Computed values

Q: What does HSE06 give for Zn5HgSSe5 (No. 146)?
A: The density is 5.614 g/cm³, the mean distance to the nearest neighbour is 2.446 Å, the lattice constant a is 7.005 Å, the lattice constant c is 19.93 Å and the mean distance from the Zn site to its 4 nearest neighbours is 2.457 Å.

Task: estimate the r2SCAN result for Sr4Bi2O (I4/mmm).
Answer: density 5.866 g/cm³, mean distance to the nearest neighbour 2.889 Å, lattice constant a 5.030 Å, lattice constant c 17.55 Å and mean distance from the Sr site to its first shell of neighbours 2.654 Å
Measurements on it find a = 4.995 Å (single crystal, 298 K, single-crystal X-ray diffraction).

Task: estimate the r2SCAN result for L12 Fe3Ge (biaxial ε_∥ = +1%, (001) plane).
Answer: density 8.050 g/cm³, mean distance to the nearest neighbour 2.587 Å, shortest distance from Ge to its first shell of neighbours 2.587 Å, longest distance from Ge to its first shell of neighbours 2.617 Å and strain normal to the (001) plane -1.354 %

Task: estimate the HSE06 result for RbYbSe2 (P63/mmc).
Answer: density 5.850 g/cm³, mean distance to the nearest neighbour 2.985 Å, lattice constant a 4.145 Å, lattice constant c 15.89 Å and mean distance from the Rb site to its 6 nearest neighbours 3.422 Å

Q: What does r2SCAN give for Nb3MnO6 (No. 182)?
A: The density is 5.869 g/cm³, the mean distance to the nearest neighbour is 2.101 Å, the lattice constant a is 5.075 Å, the lattice constant c is 10.90 Å and the mean distance from the Mn site to its 6 nearest neighbours is 2.181 Å.

Q: What does HSE06 give for InO (indium monoxide) (No. 71)?
A: The density is 5.966 g/cm³, the mean distance to the nearest neighbour is 2.193 Å, the lattice constant a is 3.916 Å, the lattice constant b is 3.918 Å, the lattice constant c is 9.493 Å and the mean distance from the In site to its 3 nearest neighbours is 2.193 Å.

Q: What does r2SCAN give for TiAl5TaCr2 (Cm)?
A: The density is 5.891 g/cm³, the mean distance to the nearest neighbour is 2.587 Å, the lattice constant a is 9.512 Å, the lattice constant b is 3.275 Å, the lattice constant c is 8.940 Å and the β of the conventional cell is 108.8 °.

Task: estimate the r2SCAN result for Rh3Ga (No. 225).
Answer: density 11.12 g/cm³, mean distance to the nearest neighbour 2.638 Å, lattice constant a 6.091 Å and mean distance from the Rh site to its 8 nearest neighbours 2.638 Å

Task: estimate the PBEsol result for Au5Ni4 (No. 12).
Answer: density 15.94 g/cm³, mean distance to the nearest neighbour 2.642 Å, lattice constant a 8.757 Å, lattice constant b 3.683 Å, lattice constant c 8.292 Å and β of the conventional cell 108.2 °

Q: What does r2SCAN+D3(BJ) give for MnBr2 (C2/m)?
A: The density is 4.475 g/cm³, the mean distance to the nearest neighbour is 2.679 Å, the lattice constant a is 6.645 Å, the lattice constant b is 3.836 Å, the lattice constant c is 6.253 Å and the β of the conventional cell is 90.15 °.
In experiments on MnBr2 (CdI2 type, P-3m1), the density is 4.385 g/cm³ (298 K, pycnometry in toluene).

Q: What does PBEsol give for GaSb2Se (No. 160)?
A: The density is 6.410 g/cm³, the mean distance to the nearest neighbour is 2.735 Å, the lattice constant a is 3.977 Å, the lattice constant c is 22.25 Å and the shortest distance from Ga to another atom is 2.598 Å.

Q: What does rev-vdW-DF2 give for FeSCl (No. 12)?
A: The density is 3.918 g/cm³, the mean distance to the nearest neighbour is 2.252 Å, the lattice constant a is 11.40 Å, the lattice constant b is 3.271 Å, the lattice constant c is 5.672 Å and the β of the conventional cell is 98.58 °.

Q: What does PBEsol give for HfAgF6 (P4/mmm) (P4/mmm order with 33% unlike pairs)?
A: The density is 4.226 g/cm³ and the mean distance to the nearest neighbour is 1.995 Å.

Task: estimate the PBEsol result for Ni7Au2 (P-62m).
Answer: density 12.16 g/cm³, mean distance to the nearest neighbour 2.414 Å, lattice constant a 7.024 Å, lattice constant c 2.573 Å and mean distance from the Au site to its 11 nearest neighbours 2.605 Å

Q: What does HSE06 give for LuHf2NbO8 (No. 119)?
A: The density is 7.847 g/cm³, the mean distance to the nearest neighbour is 1.960 Å, the lattice constant a is 6.837 Å, the lattice constant c is 6.817 Å and the mean distance from the Lu site to its 4 nearest neighbours is 2.061 Å.

Q: What does rVV10 give for C20F18N4 (No. 2)?
A: The density is 2.125 g/cm³, the mean distance to the nearest neighbour is 1.345 Å, the lattice constant a is 6.394 Å, the lattice constant b is 8.986 Å, the lattice constant c is 9.353 Å and the mean distance from the F site to its first shell of neighbours is 1.353 Å.

Task: estimate the r2SCAN result for PtInGa (No. 129).
Answer: density 10.73 g/cm³, mean distance to the nearest neighbour 2.640 Å, lattice constant a 4.362 Å, lattice constant c 6.178 Å and mean distance from the Ga site to its 4 nearest neighbours 2.567 Å

Q: What does r2SCAN give for Fe5Ni3 (No. 139)?
A: The density is 8.199 g/cm³, the mean distance to the nearest neighbour is 2.450 Å, the lattice constant a is 4.103 Å, the lattice constant c is 10.96 Å and the mean distance from the Ni site to its 8 nearest neighbours is 2.465 Å.

Task: estimate the r2SCAN result for CGe2Si5 (No. 25).
Answer: density 3.462 g/cm³, mean distance to the nearest neighbour 2.235 Å, lattice constant a 3.679 Å, lattice constant b 3.687 Å, lattice constant c 10.53 Å and mean distance from the C site to its 4 nearest neighbours 2.087 Å

Task: estimate the PBEsol result for Pt3AgCu4 (No. 10).
Answer: density 14.56 g/cm³, mean distance to the nearest neighbour 2.595 Å, lattice constant a 5.409 Å, lattice constant b 2.724 Å, lattice constant c 7.331 Å and β of the conventional cell 90.46 °

Task: estimate the r2SCAN result for Ta3HfO8 (Pmmm).
Answer: density 11.34 g/cm³ and mean distance to the nearest neighbour 2.151 Å

Task: estimate the PBEsol result for HfTi2P4 (No. 71).
Answer: density 6.263 g/cm³, mean distance to the nearest neighbour 2.472 Å, lattice constant a 3.339 Å, lattice constant b 3.387 Å, lattice constant c 18.66 Å and mean distance from the P site to its first shell of neighbours 2.461 Å

Task: estimate the r2SCAN result for MoCrIr6 (No. 123).
Answer: density 18.99 g/cm³, mean distance to the nearest neighbour 2.719 Å, lattice constant a 5.438 Å, lattice constant c 3.847 Å and mean distance from the Mo site to its 12 nearest neighbours 2.719 Å

Q: What does r2SCAN give for Hf4CO (No. 65)?
A: The density is 13.02 g/cm³ and the mean distance to the nearest neighbour is 2.227 Å.